Calculations on AuCu3-type UAl3 with r2SCAN-L yield a volume of 20.2 Å³/atom. As measured, UAl3 (Pm-3m) has a volume of 19.23 Å³/atom (diffraction).
With RPBE, we obtain for SrAuSi3 (space group I4mm, tetragonal) a volume of 20.2 Å³/atom.
With r2SCAN, we obtain for half-Heusler MnNiSb (space group F-43m, cubic) a volume of 17.1 Å³/atom. In experiments on it, the volume is 17.35 Å³/atom (diffraction).
With B3LYP, we obtain for Tl3TaS4 (space group I-43m) a volume of 32.2 Å³/atom. Experiment gives it a volume of 28.20 Å³/atom (diffraction).